Simulation summary

Calculations on Nb3Zr2W3 (Immm) with PET-MAD-S 1.6 (machine-learned potential) yield a GH of 43.11 GPa, a Young's modulus (Voigt–Reuss–Hill average) of 117.7 GPa, a ν (Hill average) of 0.364, an aggregate compressional wave velocity VP of 4.190 km/s, a transverse sound velocity vt of the polycrystalline aggregate of 1.935 km/s and a Debye temperature from elastic constants of 246.5 K.
Calculations on In4BP5 (I-4m2) with PBEsol yield a GH of 34.65 GPa, a Young's modulus (Voigt–Reuss–Hill average) of 90.27 GPa, a stiffness matrix element C11 of 124.7 GPa, a stiffness matrix element C12 of 37.63 GPa and a stiffness matrix element C13 of 60.15 GPa.
Calculations on Cs2SeI6 (Fm-3m) with PET-MAD-S 1.6 (machine-learned potential) yield a GH of 5.10 GPa, a Young's modulus (Voigt–Reuss–Hill average) of 13.09 GPa, a stiffness matrix element C11 of 14.18 GPa, a stiffness matrix element C12 of 8.02 GPa, a stiffness matrix element C44 of 7.15 GPa and a ν (Hill average) of 0.283.
Calculations on Al2Mo5 (R-3m) with EAM (force field) yield a GH of 73.73 GPa, a Young's modulus (Voigt–Reuss–Hill average) of 193.1 GPa, a stiffness matrix element C11 of 270.0 GPa, a stiffness matrix element C12 of 119.5 GPa, a stiffness matrix element C13 of 117.1 GPa and a stiffness matrix element C33 of 270.4 GPa.
With SevenNet-l3i5 (machine-learned potential), we obtain for ZrSiS4 (I41/a) a GH of 30.82 GPa, a Young's modulus (Voigt–Reuss–Hill average) of 82.62 GPa, a stiffness matrix element C11 of 162.5 GPa, a stiffness matrix element C12 of 63.76 GPa, a stiffness matrix element C13 of 59.21 GPa and a stiffness matrix element C33 of 105.5 GPa.
Calculations on Ba2LuTaO6 (P4/mmm) with MACE-MPA-0 (machine-learned potential) yield a GH of 82.89 GPa, a Young's modulus (Voigt–Reuss–Hill average) of 207.3 GPa, a stiffness matrix element C11 of 283.0 GPa, a stiffness matrix element C12 of 81.23 GPa, a stiffness matrix element C13 of 69.34 GPa and a stiffness matrix element C33 of 243.3 GPa.
Calculations on CsRbCu2H4 (F-43m) with PET-OMat-S (machine-learned potential) yield a GH of 18.01 GPa, a Young's modulus (Voigt–Reuss–Hill average) of 46.03 GPa, a stiffness matrix element C11 of 43.85 GPa, a stiffness matrix element C12 of 29.85 GPa, a stiffness matrix element C44 of 33.22 GPa and a ν (Hill average) of 0.278.
With MACE-MPA-0 (machine-learned potential), we obtain for TaW5Ti (Fmm2) a GH of 105.5 GPa, a Young's modulus (Voigt–Reuss–Hill average) of 281.0 GPa, a ν (Hill average) of 0.332, an aggregate compressional wave velocity VP of 5.028 km/s, a transverse sound velocity vt of the polycrystalline aggregate of 2.521 km/s and a Debye temperature from elastic constants of 331.3 K.
With MACE-MPA-0 (machine-learned potential), we obtain for Ni2Sn3 (P-3m1) a GH of 9.69 GPa, a Young's modulus (Voigt–Reuss–Hill average) of 27.97 GPa, a stiffness matrix element C11 of 118.0 GPa, a stiffness matrix element C12 of 76.77 GPa, a stiffness matrix element C13 of 73.89 GPa and a stiffness matrix element C33 of 77.86 GPa.
Calculations on In2GaP2As (Cm) with PET-MAD-S 1.6 (machine-learned potential) yield a GH of 34.69 GPa, a Young's modulus (Voigt–Reuss–Hill average) of 88.31 GPa, a ν (Hill average) of 0.273, an empirical-model Hv of 5.238 GPa, an aggregate compressional wave velocity VP of 4.759 km/s and a transverse sound velocity vt of the polycrystalline aggregate of 2.660 km/s.
Calculations on Sr2Bi2O2S3 (C2/m) with MACE-MPA-0 (machine-learned potential) yield a GH of 15.28 GPa, a Young's modulus (Voigt–Reuss–Hill average) of 40.07 GPa, a ν (Hill average) of 0.312, an aggregate compressional wave velocity VP of 3.144 km/s, a transverse sound velocity vt of the polycrystalline aggregate of 1.645 km/s and a Debye temperature from elastic constants of 191.1 K.
Calculations on FeCSi (C2/m) with MACE-MPA-0 (machine-learned potential) (remark: not the ground state; doubtful: it relaxed to a cell whose proportions differ from the given one's by over 8%) yield a GH of 50.96 GPa, a Young's modulus (Voigt–Reuss–Hill average) of 133.2 GPa, a ν (Hill average) of 0.307, an aggregate compressional wave velocity VP of 5.660 km/s, a transverse sound velocity vt of the polycrystalline aggregate of 2.988 km/s and a Debye temperature from elastic constants of 472.9 K.
With SevenNet-0 (machine-learned potential), we obtain for Co3Pt2PdNi2 (Pmmm) a GH of 61.42 GPa, a Young's modulus (Voigt–Reuss–Hill average) of 166.3 GPa, a ν (Hill average) of 0.354, an aggregate compressional wave velocity VP of 4.604 km/s, a transverse sound velocity vt of the polycrystalline aggregate of 2.188 km/s and a Debye temperature from elastic constants of 313.4 K.
With SevenNet-l3i5 (machine-learned potential), we obtain for Mg4Co8Al3Si (Pm-3m) a GH of 66.08 GPa, a Young's modulus (Voigt–Reuss–Hill average) of 173.1 GPa, a stiffness matrix element C11 of 217.4 GPa, a stiffness matrix element C12 of 118.9 GPa, a stiffness matrix element C44 of 80.46 GPa and a ν (Hill average) of 0.310.
Calculations on KLiPb2S3 (Cm) with PET-MAD-S 1.6 (machine-learned potential) yield a GH of 5.52 GPa, a Young's modulus (Voigt–Reuss–Hill average) of 13.69 GPa, a ν (Hill average) of 0.239, an aggregate compressional wave velocity VP of 1.957 km/s, a transverse sound velocity vt of the polycrystalline aggregate of 1.145 km/s and a Debye temperature from elastic constants of 119.9 K.
With SevenNet-0 (machine-learned potential), we obtain for BaIrGa2 (P63/mmc) a GH of 11.82 GPa, a Young's modulus (Voigt–Reuss–Hill average) of 33.29 GPa, a structural energy difference relative to the Cmcm form of 24.56 meV atom⁻¹, a ν (Hill average) of 0.408, an aggregate compressional wave velocity VP of 3.051 km/s and a transverse sound velocity vt of the polycrystalline aggregate of 1.204 km/s.
With PET-MAD-S 1.6 (machine-learned potential), we obtain for Pd5Ag2As (I4/mmm) (remark: doubtful: it relaxed to a cell whose proportions differ from the given one's by over 8%) a GH of 38.07 GPa, a Young's modulus (Voigt–Reuss–Hill average) of 104.6 GPa, a stiffness matrix element C11 of 172.9 GPa, a stiffness matrix element C12 of 102.5 GPa, a stiffness matrix element C13 of 130.6 GPa and a stiffness matrix element C33 of 169.8 GPa.
Calculations on Cr2HfTaC2N2 (C2/m) with SevenNet-0 (machine-learned potential) yield a GH of 75.04 GPa, a Young's modulus (Voigt–Reuss–Hill average) of 199.9 GPa, a ν (Hill average) of 0.332, an aggregate compressional wave velocity VP of 5.293 km/s, a transverse sound velocity vt of the polycrystalline aggregate of 2.657 km/s and a Debye temperature from elastic constants of 410.9 K.
Calculations on BaYZn2Ga2 (P-3m1) with SevenNet-l3i5 (machine-learned potential) yield a GH of 16.21 GPa, a Young's modulus (Voigt–Reuss–Hill average) of 43.31 GPa, a stiffness matrix element C11 of 85.93 GPa, a stiffness matrix element C12 of 34.09 GPa, a stiffness matrix element C13 of 32.82 GPa and a stiffness matrix element C33 of 45.57 GPa.
With MACE-MPA-0 (machine-learned potential), we obtain for Ru4Ni2Pd3 (Immm) a GH of 94.29 GPa, a Young's modulus (Voigt–Reuss–Hill average) of 245.1 GPa, a ν (Hill average) of 0.300, an aggregate compressional wave velocity VP of 5.408 km/s, a transverse sound velocity vt of the polycrystalline aggregate of 2.892 km/s and a Debye temperature from elastic constants of 401.3 K.
Calculations on MgNiC2O6 (R-3) with PBEsol yield a GH of 70.45 GPa, a Young's modulus (Voigt–Reuss–Hill average) of 178.5 GPa, a stiffness matrix element C11 of 279.8 GPa, a stiffness matrix element C12 of 91.60 GPa, a stiffness matrix element C13 of 73.90 GPa and a stiffness matrix element C33 of 159.4 GPa.
With LDA, we obtain for SiGe (P3m1) a GH of 61.94 GPa, a Young's modulus (Voigt–Reuss–Hill average) of 149.8 GPa, a stiffness matrix element C11 of 177.1 GPa, a stiffness matrix element C12 of 48.17 GPa and a stiffness matrix element C13 of 32.27 GPa.
Calculations on LiBa2O6I (Fm-3m) with SevenNet-l3i5 (machine-learned potential) yield a GH of 40.89 GPa, a Young's modulus (Voigt–Reuss–Hill average) of 105.2 GPa, a stiffness matrix element C11 of 112.7 GPa, a stiffness matrix element C12 of 66.67 GPa, a stiffness matrix element C44 of 60.05 GPa and a ν (Hill average) of 0.286.
With SevenNet-0 (machine-learned potential), we obtain for EuAgSF (P4/nmm) a GH of 21.44 GPa, a Young's modulus (Voigt–Reuss–Hill average) of 57.84 GPa, a stiffness matrix element C11 of 105.8 GPa, a stiffness matrix element C12 of 48.89 GPa, a stiffness matrix element C13 of 47.27 GPa and a stiffness matrix element C33 of 81.26 GPa.
Calculations on BaAl2Hf2O8 (P-3) (cell parameters taken from BaAl2Ti2O8) with SevenNet-l3i5 (machine-learned potential) yield a GH of 21.27 GPa, a Young's modulus (Voigt–Reuss–Hill average) of 59.30 GPa, a stiffness matrix element C11 of 129.4 GPa, a stiffness matrix element C12 of 82.38 GPa, a stiffness matrix element C13 of 74.70 GPa and a stiffness matrix element C33 of 118.6 GPa.
With PET-OMat-S (machine-learned potential), we obtain for Hf2TiVO8 (C2/m) a GH of 102.4 GPa, a Young's modulus (Voigt–Reuss–Hill average) of 264.5 GPa, a ν (Hill average) of 0.292, an aggregate compressional wave velocity VP of 7.083 km/s, a transverse sound velocity vt of the polycrystalline aggregate of 3.839 km/s and a Debye temperature from elastic constants of 562.9 K.
Calculations on AgF2 (Cmce) with rVV10 yield a GH of 11.90 GPa, a Young's modulus (Voigt–Reuss–Hill average) of 33.18 GPa and a ν (Hill average) of 0.394.
With PBEsol, we obtain for PbSnSeTe (P2/m) a GH of 28.51 GPa, a Young's modulus (Voigt–Reuss–Hill average) of 71.62 GPa, a ν (Hill average) of 0.256, an aggregate compressional wave velocity VP of 3.433 km/s, a transverse sound velocity vt of the polycrystalline aggregate of 1.966 km/s and a Debye temperature from elastic constants of 209.4 K. Experiment gives PbSnSeTe (alloy, Fm-3m) a Debye temperature of 180 K (from elastic constants, from measured sound speeds).
With PBEsol, we obtain for MgCd2HgSe4 (P3m1) a GH of 14.37 GPa, a Young's modulus (Voigt–Reuss–Hill average) of 39.36 GPa, a stiffness matrix element C11 of 71.50 GPa, a stiffness matrix element C12 of 43.78 GPa and a stiffness matrix element C13 of 36.43 GPa.
Calculations on Pt4In3Tl (Fmmm) with PET-OMAD-S (machine-learned potential) (remark: doubtful: it relaxed to a cell whose proportions differ from the given one's by over 8%) yield a GH of 22.77 GPa, a Young's modulus (Voigt–Reuss–Hill average) of 64.74 GPa, a ν (Hill average) of 0.422, an aggregate compressional wave velocity VP of 3.297 km/s, a transverse sound velocity vt of the polycrystalline aggregate of 1.212 km/s and a Debye temperature from elastic constants of 156.9 K.
With MACE-MPA-0 (machine-learned potential), we obtain for Nb3WFe2 (P4/mmm) a GH of 66.69 GPa, a Young's modulus (Voigt–Reuss–Hill average) of 181.0 GPa, a stiffness matrix element C11 of 352.3 GPa, a stiffness matrix element C12 of 156.0 GPa, a stiffness matrix element C13 of 144.3 GPa and a stiffness matrix element C33 of 306.4 GPa.
Calculations on Zn2PbSe4 (I-42m) with r²SCAN yield a GH of 19.79 GPa, a Young's modulus (Voigt–Reuss–Hill average) of 49.89 GPa, a stiffness matrix element C11 of 48.59 GPa, a stiffness matrix element C12 of 26.58 GPa and a stiffness matrix element C13 of 26.82 GPa.